Computed values

* HfVO4 (space group Pc, #7), no spin: HSE03 computed energy band gap 0.00 eV
* CoPt2RuSi4 (space group Pm, #6): r2SCAN meta-GGA computed energy band gap 0.00 eV
* TaSi3C4 (space group P3m1, #156), -0.8% uniaxial strain along [11-20]: GGA-PBEsol computed energy band gap 0.00 eV
* ordered W0.5Mo0.5Se2 (space group P-3m1, #164): GGA-PBEsol computed energy band gap 0.83 eV; vs lab value: W0.5Mo0.5Se2 (monolayer, P63/mmc): optical gap 1.65 eV (monolayer, 12 K, photoluminescence)
* TiNiAl2 (space group Fm-3m, #225): DFT-LDA computed energy band gap 0.00 eV
* cubic hafnium dioxide: HSE06@PBE computed energy band gap 5.58 eV; vs lab value: HfO2 (phase not stated): band gap 5.9 eV
* WReSe4, sheet: DFT-LDA computed energy band gap 0.00 eV
* La2YLuO6 (space group P3m1, #156), +1% uniaxial strain along [0001]: HSE06@PBE computed energy band gap 6.00 eV
* MgO (magnesia), +1.5% biaxial strain in the (111) plane: LAK computed energy band gap 5.59 eV; vs lab value: unstrained MgO (rock salt, Fm-3m): band gap 7.83 eV
* ordered Sn0.25Si0.75O2 (space group C2/m, #12), -3% biaxial strain in the (010) plane: HSE06@PBE computed energy band gap 5.86 eV
* ordered Mg0.75Cd0.125Zn0.125O (space group P2/m, #10), +0.5% biaxial strain in the (010) plane: vdW-DF-C09 computed energy band gap 2.64 eV
* GaB3N2As2 (space group Pmm2), at 2 GPa: HSEsol computed energy band gap 0.87 eV
* RbAg4In6 (space group P-6m2, #187), at 2 GPa: WC computed energy band gap 0.00 eV
* ZrTa5C6 (space group P-3m1, #164): r2SCAN+SOC computed energy band gap 0.00 eV
* BAlNSb (space group Pmm2, #25), at 3 GPa: GGA-PBEsol computed energy band gap 0.00 eV
* TiSnO (space group P3m1): WC computed energy band gap 0.00 eV
* ordered In0.5Ga0.5P0.75As0.25 (space group Pm, #6): HSE06@PBE computed energy band gap 0.96 eV
* Ga2BAs3 (space group Imm2, #44), -3% biaxial strain in the (010) plane, other dimensions held: HSE06@PBE computed energy band gap 0.96 eV
* cubic molybdic oxide, on the lattice of OsO3: HSEsol (remark: doubtful: the step to a band edge, which was taken from another method's bands, may not hold here) computed energy band gap 0.80 eV; vs lab value: unstrained MoO3 (orthorhombic alpha-MoO3, Pnma): band gap 3.2 eV
* rutile titania (space group P42/mnm, #136), -3% biaxial strain in the (001) plane: HSEsol computed energy band gap 3.36 eV; vs lab value: unstrained TiO2 (rutile, P42/mnm): band gap 3.0 eV (bulk)
* Bi2Pd (space group I4/mmm), -3.6% uniaxial strain along [110], other dimensions held: LDA (VWN) computed energy band gap 0.00 eV; vs lab value: unstrained Bi2Pd (I4/mmm): band gap 0 eV (a metal, no gap)
* ordered Na0.5Li0.5MgF3 (space group Amm2, #38): WC computed energy band gap 7.12 eV
* BeHg2Zn2O5 (space group C2/m, #12): GGA-PBE computed energy band gap 0.00 eV
* SiSe2 (silicon diselenide) (space group Ibam, #72), +0.75% biaxial strain in the (100) plane: DFT-LDA computed energy band gap 1.32 eV; vs lab value: unstrained SiSe2 (phase not stated): band gap 2.4 eV
* GaSb (gallium antimonide), +3% uniaxial strain along [111]: r2SCAN meta-GGA computed energy band gap 0.15 eV; vs lab value: unstrained GaSb (cubic, F-43m): band gap 0.7 eV (300 K)
* Al6P2As3Sb (space group Cm, #8), +1.6% uniaxial strain along [001]: HSE06 hybrid DFT computed energy band gap 2.08 eV
* Pb4C3Ge (space group P-4m2), -3% biaxial strain in the (001) plane: revPBE+D3(BJ) computed energy band gap 0.00 eV
* Ge2CO2 (space group I-4m2, #119): DFT-LDA computed energy band gap 1.47 eV
* Cu (copper), +1.6% biaxial strain in the (001) plane, other dimensions held: GGA-PBEsol computed energy band gap 0.00 eV; vs lab value: unstrained Cu (Fm-3m): band gap 0 eV (a metal, no gap)
* WTaGeSi3 (space group Cm): r2SCAN meta-GGA computed energy band gap 0.00 eV
* ordered AgTa0.5Nb0.5O3 (space group R-3, #148): DFT-LDA computed energy band gap 1.35 eV
* GaAlSb2 (space group R3m): HSE06 hybrid DFT computed energy band gap 0.82 eV